First-principles data

SrSi2B2O8 (Pnma) / r²SCAN+rVV10 / total (electronic + ionic) dielectric constant: 6.6
Lu$_2$WO$_3$F$_6$ (P3c1) / DFT (r2SCAN) / total (electronic + ionic) dielectric constant: 8.0
α-GaPO4 (P3121) / DFT (PBEsol) / total (electronic + ionic) dielectric constant: 5.9 [measured: static permittivity 6.2 (single crystal, in the basal plane, 293 K, dielectric measurement at 50 kHz)]
BaBe$_2$(PO$_4$)$_2$ (C2/c) / DFT (r2SCAN) / total (electronic + ionic) dielectric constant: 7.0
Be(CN)2 (P-43m) / DFT (r2SCAN) / total (electronic + ionic) dielectric constant: 2.9
La$_2$WO$_6$ (P2/c) / DFT (r2SCAN) / total (electronic + ionic) dielectric constant: 24.1
Hg$_2$MoTe$_2$O$_8$ (C2/c) / hybrid DFT (HSE06) / total (electronic + ionic) dielectric constant: 12.3
Nd2MgTi4O12 (Pm) / DFT (r2SCAN) / total (electronic + ionic) dielectric constant: 37.9
Na$_3$TaSe$_4$ (I$\bar{4}$3m) / DFT (r2SCAN) / total (electronic + ionic) dielectric constant: 13.7
CuZnP (F$\bar{4}$3m) / DFT (r2SCAN) / total (electronic + ionic) dielectric constant: 36.9
NaCa$_4$(BO$_3$)$_3$ (P1) / DFT (r2SCAN) / total (electronic + ionic) dielectric constant: 9.5
Sc$_2$ZrO$_5$ (P$\bar{1}$) / DFT (LDA) / total (electronic + ionic) dielectric constant: 20.7
β-trilithium phosphate / r²SCAN+rVV10 / total (electronic + ionic) dielectric constant: 5.2
half-Heusler LiCdSb / r²SCAN+rVV10 / total (electronic + ionic) dielectric constant: 19.0
K2(N3)I (P4/mbm) / DFT (r2SCAN) / total (electronic + ionic) dielectric constant: 6.3
Li$_2$ZrTe$_3$ (C2/m) / DFT (r2SCAN) / total (electronic + ionic) dielectric constant: 35.0
KNaAl$_2$Se$_4$ (P4/mcc) / r²SCAN+rVV10 / total (electronic + ionic) dielectric constant: 9.8
PbSb2Te4 (R-3m) / r²SCAN+rVV10 / total (electronic + ionic) dielectric constant: 156.9
KGe$_7$As$_8$P$_3$ (Pmc2$_1$) / r²SCAN+rVV10 / total (electronic + ionic) dielectric constant: 8.9
Li$_4$SeBr$_2$ (R3m) / r²SCAN+D4 / total (electronic + ionic) dielectric constant: 7.0
LiSbO$_3$ (lithium metaantimonate) (Pnna) / DFT (r2SCAN) / total (electronic + ionic) dielectric constant: 12.1
K$_2$Be(CO$_3$)$_2$ (C2) / DFT (r2SCAN) / total (electronic + ionic) dielectric constant: 5.3
BeSn(PO4)2 (P-4) / r²SCAN+rVV10 / total (electronic + ionic) dielectric constant: 5.6
marcasite-type iron diphosphide (Pnnm) / DFT (PBEsol) / total (electronic + ionic) dielectric constant: 36.6